- hexagonal diamond Si (P63/mmc): GGA-PBEsol Hill shear modulus 60.42 GPa, isotropic Young's modulus in the Voigt–Reuss–Hill (VRH) scheme 149.2 GPa, c<sub>11</sub> 185.0 GPa, c<sub>12</sub> 54.61 GPa, c<sub>13</sub> 38.50 GPa [experiment: Si (Fd-3m): shear modulus = 64.5 GPa; Si (phase not stated): Young's modulus = 165 GPa (melt-infiltrated phase in SiC/SiC composite matrix, nanoindentation)]
- cubic perovskite monostrontium ruthenate: WC electronic density of states near the Fermi level (within about 0.2 eV) 0.554 states/eV per atom, spin polarization near the Fermi level 6.07 %, maximum spin magnetic moment on a single atom 1.007 μ_B [experiment: SrRuO3 (Pnma): ordered moment = 1.4 μB (for Ru, neutron powder diffraction)]
- GeO2 (Pa-3), on the lattice of RuO2: LDA bulk modulus B<sub>0</sub> 196 GPa [experiment: unstrained GeO2 (tetragonal, P42/mnm): bulk modulus = 259 GPa]
- MnMoCN (P-6m2), +1.12% shear strain between [0001] and [1-100]: GGA-PBEsol electronic density of states near the Fermi level (within about 0.2 eV) 0.738 states/eV per atom, spin polarization near the Fermi level 34.76 %, maximum spin magnetic moment on a single atom 1.736 μ_B, strain energy 0.696 meV per atom, shear stress component 2.167 GPa
- VNb<sub>3</sub>S<sub>4</sub>Se<sub>4</sub> (P-3m1), (0001) biaxial strain, ε = -2%: PBE+D3(BJ) net magnetization 0.04 μ_B/atom
- BaSrTiPbO<sub>6</sub> (Pmm2): GGA-PBE ΔE<sub>f</sub> -2.36 eV per atom
- WAsBr, two-dimensional (2D) nanosheet, ε<sub>biax</sub> = +0.5% in plane: GGA-PBEsol (remark: doubtful) E<sub>vac</sub> − E<sub>CBM</sub> 5.13 eV
- Ta2O5 (Pmmn), -1.5% uniaxial strain along [010]: PET-OMAD-S (machine-learned potential) (remark: doubtful) strain energy 2.454 meV per atom, σ (uniaxial, tension positive) -3.660 GPa
- ordered VSe<sub>0.5</sub>S<sub>0.5</sub> (P-6m2): PET-OMat-S (machine-learned potential) bulk modulus B<sub>0</sub> 105 GPa
- LaYAl<sub>2</sub>O<sub>6</sub> (I-42m), (100) biaxial strain, ε = +1%: GGA-PBEsol m<sub>h</sub>* (harmonic average over directions) 0.983 m_0, strain energy 2.789 meV per atom, average of the two in-plane principal stresses (tension taken as positive) 4.217 GPa
- CuSn<sub>3</sub>O<sub>4</sub> (P4/mmm): GGA-PBEsol net magnetization 0.00 μ_B/atom
- PdCo<sub>2</sub>Si<sub>6</sub> (P-3m1): r²SCAN electronic density of states near the Fermi level (within about 0.2 eV) 0.234 states/eV per atom
- TaTi<sub>2</sub>VSi<sub>4</sub> (Pmmm): GGA-PBEsol calculated energy gap 0.00 eV
- YGaN<sub>2</sub> (R-3m): PW91 volume 12.3 Å³/atom
- InGa<sub>2</sub>Al<sub>3</sub>N<sub>6</sub> (P3m1), under uniaxial strain of -1% in the [0001] direction: HSE06@PBE calculated energy gap 2.42 eV
- MgZnO2 (P3m1), -3% biaxial strain in the (10-10) plane: r²SCAN volume 9.1 Å³/atom